{"formula": "Bi4O9B2", "sg": "P2_1/c", "xc": "revPBE+D3", "remark": "of the electrons alone, at long wavelengths", "index of refraction": 2.34, "n_max − n_min": 0.0450}
{"formula": "rutile-type MnF2", "experiment": "refractive index 1.4 (single crystal, at 6000 nm), size of the birefringence 0.029 (at 632 nm)", "xc": "PBE+U", "remark": "of the electrons alone, at long wavelengths", "index of refraction": 1.55, "n_max − n_min": 0.0342}
{"formula": "YAlO3", "sg": "Pnma", "experiment": "refractive index 1.97 (mean index), size of the birefringence 0.017 (single crystal, at 589 nm)", "xc": "HSE06", "remark": "of the electrons alone, at long wavelengths", "index of refraction": 1.92, "n_max − n_min": 0.0257}
{"formula": "powellite (MoCaO4)", "experiment": "refractive index 1.974 (powellite, tetragonal, at 589 nm), size of the birefringence 0.011 (powellite, at 589 nm)", "xc": "PBE", "remark": "of the electrons alone, at long wavelengths", "index of refraction": 1.97, "n_max − n_min": 0.00286}
{"formula": "orthorhombic GeS", "case": "on the r2SCAN+rVV10 structure", "experiment": "refractive index 3.48 (at 589 nm)", "xc": "r2SCAN+rVV10 with independent particles and HSE06's gap", "remark": "at long wavelengths", "index of refraction": 3.21, "n_max − n_min": 0.0640}
{"formula": "orthoferrite FeYO3", "experiment": "size of the birefringence 0.034 (single crystal, n_a - n_b, light along c, wavelengths 1100-1800 nm; later compensator data somewhat smaller, polarization rotation spectrum)", "xc": "PBE+U", "remark": "of the electrons alone, at long wavelengths", "index of refraction": 2.51, "n_max − n_min": 0.0795}
{"formula": "CsCl-type TlBr", "sg": "Pm-3m", "experiment": "refractive index 2.35 (at 750 nm)", "xc": "r2SCAN", "remark": "of the electrons alone, at long wavelengths", "index of refraction": 2.33, "n_max − n_min": 0.000}
{"formula": "rhombohedral AlPrO3", "xc": "revPBE+D3", "remark": "of the electrons alone, at long wavelengths", "index of refraction": 2.15, "n_max − n_min": 0.0247}
{"formula": "cubic double perovskite TaYBa2O6", "xc": "revPBE+D3", "remark": "of the electrons alone, at long wavelengths", "index of refraction": 2.14, "n_max − n_min": 0.000}
{"formula": "Cs2W3O12Te", "sg": "P6_3", "xc": "r2SCAN0", "remark": "of the electrons alone, at long wavelengths", "index of refraction": 1.92, "n_max − n_min": 0.126}
{"formula": "YAG (Al5Y3O12)", "sg": "Ia-3d", "case": "on the r2SCAN structure", "experiment": "refractive index 1.82 (garnet, cubic, at 1064 nm)", "xc": "r2SCAN with independent particles and HSE06's gap, at 589 nm", "index of refraction": 1.81, "n_max − n_min": 0.000}
{"formula": "CsCl-type CsBr", "sg": "Pm-3m", "case": "on the r2SCAN+rVV10 structure", "experiment": "refractive index 1.66", "xc": "r2SCAN+rVV10 with independent particles and HSE06's gap, at 589 nm", "index of refraction": 1.78, "n_max − n_min": 0.000}
{"formula": "Sr2InNbO6", "sg": "P21/c", "xc": "HSE06", "remark": "of the electrons alone, at long wavelengths", "index of refraction": 2.02, "n_max − n_min": 0.00805}
{"formula": "rock-salt RbBr", "experiment": "refractive index 1.55 (rocksalt, single crystal)", "xc": "LDA", "remark": "of the electrons alone, at long wavelengths", "index of refraction": 1.65, "n_max − n_min": 0.000}
{"formula": "V4Ba3O13", "sg": "C2/c", "xc": "r2SCAN0", "remark": "of the electrons alone, at long wavelengths", "index of refraction": 1.75, "n_max − n_min": 0.0430}
{"formula": "mullite-type Mn2BiO5", "case": "on the r2SCAN+D4 structure", "xc": "HSE06", "remark": "on the structure from r²SCAN+D4, of the electrons alone, at long wavelengths", "index of refraction": 2.52, "n_max − n_min": 0.260}
{"formula": "orthorhombic PbCsBr3", "xc": "r2SCAN+D3", "remark": "of the electrons alone, at long wavelengths", "index of refraction": 2.01, "n_max − n_min": 0.0496}
{"formula": "inverse spinel Fe2MgO4", "sg": "Imma", "experiment": "Fe2MgO4 (magnesioferrite, Fd-3m): refractive index 2.38 (approximate, artificial)", "xc": "PBE+U", "remark": "of the electrons alone, at long wavelengths", "index of refraction": 2.45, "n_max − n_min": 0.105}
{"formula": "zinc-blende GaSb", "sg": "F-43m", "experiment": "refractive index 3.9", "xc": "HSE06+D3", "remark": "of the electrons alone, at long wavelengths", "index of refraction": 3.63, "n_max − n_min": 0.000}
{"formula": "beta-Mo2Bi2O9", "xc": "HSEsol", "remark": "of the electrons alone, at long wavelengths", "index of refraction": 2.17, "n_max − n_min": 0.0419}
{"formula": "Bi2O2Se", "sg": "I4/mmm", "xc": "r2SCAN0", "remark": "of the electrons alone, at long wavelengths", "index of refraction": 3.08, "n_max − n_min": 0.342}
{"formula": "zinc-blende CuBr", "experiment": "refractive index 2.16 (at 535 nm)", "xc": "revPBE+D3", "remark": "of the electrons alone, at long wavelengths", "index of refraction": 2.43, "n_max − n_min": 0.000}
{"formula": "Ca2ZnSi2O7", "sg": "P-421m", "experiment": "refractive index 1.66 (hardystonite, at 589 nm, along c)", "xc": "PBEsol", "remark": "of the electrons alone, at long wavelengths", "index of refraction": 1.76, "n_max − n_min": 0.0105}
{"formula": "rock-salt MgS", "case": "on the r2SCAN structure", "experiment": "refractive index 2.27 (halite structure, at 589 nm)", "xc": "r2SCAN with independent particles and r2SCAN's gap, at long wavelengths", "index of refraction": 2.27, "n_max − n_min": 0.000}
{"formula": "cristobalite-type BPO4", "experiment": "refractive index 1.597 (high-cristobalite type, at 589 nm, mean index), size of the birefringence 0.0056 (at 589 nm)", "xc": "RPBE", "remark": "of the electrons alone, at long wavelengths", "index of refraction": 1.60, "n_max − n_min": 0.00592}
{"formula": "MgCa2Si2O7", "sg": "P-42_1m", "experiment": "refractive index 1.63 (akermanite, at 589 nm, single value for birefringent crystal), size of the birefringence 0.007 (akermanite, at 589 nm)", "xc": "r2SCAN", "remark": "of the electrons alone, at long wavelengths", "index of refraction": 1.66, "n_max − n_min": 0.00828}
{"formula": "marshite (CuI)", "case": "on the r2SCAN+rVV10 structure", "experiment": "refractive index 2.437 (at 488 nm)", "xc": "r2SCAN", "remark": "of the electrons alone, at long wavelengths", "index of refraction": 2.40, "n_max − n_min": 0.000}
{"formula": "TbPO4", "sg": "I4_1/amd", "experiment": "refractive index 1.677 (at 589 nm, in the basal plane)", "xc": "LDA", "remark": "of the electrons alone, at long wavelengths", "index of refraction": 1.84, "n_max − n_min": 0.104}
{"formula": "antimonselite (Sb2Se3)", "experiment": "refractive index 4.939 (at 800 nm, crystalline state, ellipsometry)", "xc": "RPBE", "remark": "it relaxed far from the starting structure; of the electrons alone, at long wavelengths", "index of refraction": 3.02, "n_max − n_min": 1.74}
{"formula": "monoclinic GaTe", "sg": "C2/m", "xc": "revPBE", "remark": "it relaxed far from the starting structure; of the electrons alone, at long wavelengths", "index of refraction": 2.40, "n_max − n_min": 1.08}
{"formula": "chalcopyrite GaCuS2", "experiment": "refractive index 2.67 (chalcopyrite), size of the birefringence 0.0057 (ne < no)", "xc": "r2SCAN", "remark": "of the electrons alone, at long wavelengths", "index of refraction": 2.71, "n_max − n_min": 0.00460}
{"formula": "ordered chalcopyrite SnZnP2", "xc": "PBE", "remark": "of the electrons alone, at long wavelengths", "index of refraction": 3.54, "n_max − n_min": 0.00601}